Computed values

RbGeSbBr6 (P312, #149) (ε_[0001] = -1%, uniaxial) was studied in PBEsol+SOC, where its calculated min. direct gap equals 2.490 eV. Within rev-vdW-DF2, ordered Mg0.25Zn0.75O (I4/mmm, #139) is found to have a calculated min. direct gap of 2.661 eV. Measurements on Mg0.25Zn0.75O (alloy, P63mc) find a band gap of 3.83 eV (film, optical absorption). Within PBEsol+SOC, rock-salt SrO (Fm-3m) (+2.25% uniaxial strain along [001], other dimensions held) is found to have a calculated min. direct gap of 3.257 eV. In experiments on unstrained SrO (NaCl structure, Fm-3m), the smallest direct gap is 5.79 eV (2 K, at X). KInCl2 (R-3m, #166) was studied in HSE06, where its calculated min. direct gap equals 2.184 eV. Within HSE06, rock-salt GaN is found to have a calculated min. direct gap of 4.113 eV. Experimentally, GaN (P63mc) has a band gap of 3.39 eV (bulk). IrSbS (P213, #198) (constrained to the CoSbS lattice) was studied in r²SCAN, where its calculated min. direct gap equals 1.921 eV. Pb6SiO8 (F-43m, #216) (constrained to the Sn6SiO8 lattice) was studied in WC, where its calculated min. direct gap equals 2.030 eV. Ag2SiS3 (C2/c, #15) was studied in r²SCAN, where its calculated min. direct gap equals 1.451 eV. Cd2PbS2Te (I-4m2, #119) (constrained to the Cd2HgS2Te lattice) was studied in HSE06, where its calculated min. direct gap equals 1.629 eV. Within AM05, Mg2Cd3HgTe6 (P3m1, #156) is found to have a calculated min. direct gap of 0.531 eV. Within B3PW91, Ca2GeSiN4 (I-4, #82) is found to have a calculated min. direct gap of 5.392 eV. CsKCd2As2 (P4mm, #99) (constrained to the RbKCd2As2 lattice) was studied in HSEsol, where its calculated min. direct gap equals 1.021 eV. Within vdW-DF2, Be2CuAlTe4 (I-42m, #121) is found to have a calculated min. direct gap of 1.633 eV. BeHg3Se2Te2 (Cmm2) was studied in revPBE0, where its calculated min. direct gap equals 1.554 eV. Within DD-PBE0, RbCdBiI6 (P312, #149) is found to have a calculated min. direct gap of 4.253 eV. PbMg4SeTe4 (I4/mmm, #139) (at a pressure of 4 GPa) was studied in HISS+SOC, where its calculated min. direct gap equals 1.016 eV.